| Formula | Space group | System | Method | Remark | Result | lab value |
|---|---|---|---|---|---|---|
| rock-salt PbSe | Fm-3m | (001) surface, 12.2 Å film | HSE06@PBE | - | theoretical E_gap 1.25 eV | bulk PbSe (Fm-3m): band gap = 0.27 eV (approximate) |
| NbPS | Immm | - | PBE | - | V/N 16.3 Å^3/atom | volume = 16.08 Å³/atom (diffraction) |
| monoclinic BiSb | P21/m, monoclinic | substitutional lead on the bismuth site, 12.5% Pb doping | PBE+D3 | - | theoretical E_gap (HOMO-LUMO) 0.000 eV | - |
| monoclinic InGa3Se4 | Cm, monoclinic | two-dimensional structure, 1L | PBE+D3(BJ) | - | theoretical smallest valence-to-conduction band gap at the same k-point 1.947 eV | - |
| scacchite (MnCl2) | R-3m, rhombohedral | two-dimensional structure, 3L | r2SCAN | not the ground state | net spin moment 1.67 Bohr magnetons per atom | - |
| Y2Pd2Pb | P4/mbm | - | r2SCAN | - | E_form -0.92 eV atom⁻¹ | - |
| trigonal MgZnO2 | P3m1, trigonal | neutral zinc-on-magnesium antisite defect, 36-atom simulation cell | LDA | - | theoretical widest DOS gap near the Fermi level E_F 1.715 eV; theoretical E_gap (HOMO-LUMO) 1.715 eV | Mg0.5Zn0.5O (alloy): band gap = 4.5 eV (film, metastable solid solution) |
| trigonal WTaS4 | P-3m1, trigonal | neutral sulfur-on-tungsten antisite defect, 48-atom simulation cell | PBE+D3(BJ) | - | average nearest-neighbor outward relaxation at the defect site 0.055 Å; largest atomic shift in the host crystal 0.122 Å | - |
| (110) GaAs surface | - | slab thickness = 8.2 Å | MS2 | doubtful: it includes the strain energy of another functional's geometry | surface energy γ 0.69 J m⁻² | surface energy = 0.73 J/m² (single crystal, (110) face, indentation bend fracture) |
| (110) monoclinic MnCoSb4 surface | P2/m, monoclinic | slab thickness = 11.4 Å | PBEsol | - | WF 4.53 eV | - |
| BiNbC2 | R3m | sheet, 2 layers | PBE+D3(BJ) | - | theoretical E_gap 0.00 eV | - |
| orthorhombic Pb2GeSn | Pmm2, orthorhombic | - | PBEsol | - | unit-cell parameter a 4.510 Å; length of lattice vector b 4.602 Å; unit-cell parameter c 6.629 Å; density ρ 7.311 g/cm3; mean NN distance 2.760 Å; mean Pb–neighbor distance (4 nearest neighbors) 2.880 Å | - |